Computed values

Sr2Pd (space group #225) by r2SCAN -> volume 34.6 Å³ per atom
Sr2CdB2O6 (space group #12) by SCAN+rVV10 -> volume 12.2 Å³ per atom
Co2ZnGe2 (space group #164) by SevenNet-l3i5 (machine-learned potential) -> elastic constant C44 30.87 GPa, Poisson's ratio (Hill average) 0.344, longitudinal speed of sound in a polycrystal 4.936 km/s, transverse speed of sound in a polycrystal 2.404 km/s, elastic Debye temperature 334.9 K
Ti2CAs (space group #194) by HSE06 -> density of states within about 0.2 eV of the Fermi level 0.525 states/eV per atom
NiSn (space group P63/mmc), on the lattice of PtSn by BLYP -> magnetic moment 0.00 μB per atom
K2MgH3F (space group Immm) by r2SCAN -> hole mass (harmonic mean over directions) 1.743 m_e
Sc2InAlN4 (space group P2/m) by SCAN (remark: doubtful: it includes the strain energy of another functional's geometry) -> formation energy -1.34 eV per atom
Ba2FeTaO6 (space group #225) by PBEsol+U+SOC (remark: not the ground state) -> magnetic moment 0.50 μB per atom
Ti6WMoC4 (space group #160) by r2SCAN -> formation energy -0.62 eV per atom
YInO2S (space group P4mm) by LAK -> electron effective mass 0.28 electron masses
SrPbHf2S5O (space group #44) by r2SCAN -> formation energy -1.90 eV per atom
In3Al3As2Sb4 (space group #156) by optB88-vdW -> formation energy -0.20 eV per atom
Nb2FePtSn2 (space group I-42d), -3% biaxial strain in the (100) plane by PBEsol -> calculated band gap 0.49 eV
Li2SrSnTe4 (space group #121) by PBEsol -> calculated band gap 0.31 eV
Sc2Co3Ir (space group R-3m) by PBEsol -> density 9.290 g/cm³, mean distance to the nearest neighbour 2.558 Å, lattice constant a 4.810 Å, lattice constant c 12.28 Å, mean distance from the Co site to its 6 nearest neighbours 2.428 Å
L10 CoPt (space group P4/mmm), -2% uniaxial strain along [001] by LDA+SOC -> magnetic moment 1.04 μB per atom; vs expt.: unstrained CoPt (P4/mmm): net moment 1.2 μB/atom
PbB2ZrS6 (space group #148) by SevenNet-l3i5 (machine-learned potential) -> elastic constant C44 14.12 GPa, highest zone-centre vibration of the computed cell 834.0 cm⁻¹, Poisson's ratio (Hill average) 0.325, longitudinal speed of sound in a polycrystal 4.186 km/s, transverse speed of sound in a polycrystal 2.131 km/s, elastic Debye temperature 251.3 K
Ca2Ag (space group #139) by PBEsol -> density of states within about 0.2 eV of the Fermi level 0.846 states/eV per atom, mean Fermi velocity 4.340 10⁵ m/s, shear modulus (Hill average) 14.37 GPa, Young's modulus (Hill average) 36.99 GPa, elastic constant C11 49.95 GPa, elastic constant C12 19.43 GPa
V2NiSi2 (space group #71), lattice fixed to that of Nb2NiSi2 by PBEsol (remark: without LO-TO splitting) -> highest zone-center phonon 473 cm⁻¹
LuNi4Sn (space group F-43m) by PBEsol -> volume 13.7 Å³ per atom; vs expt.: volume 14.18 Å³/atom (diffraction)
Zr6Ag3AlIn2 (space group Cmmm) by PBEsol -> calculated band gap 0.00 eV
RbSrRhF6 (space group #149) by PBEsol -> lowest optical phonon at the zone centre (negative if imaginary) -53.08 cm⁻¹, mean electronic relative permittivity 2.457, long-wavelength refractive index (mean over directions) 1.567, birefringence (extraordinary less ordinary index) -0.023
MgAu3B (space group #221) by LAK -> calculated band gap 0.00 eV
Pt5SiP (space group #123) by r2SCAN+rVV10 -> formation energy -0.34 eV per atom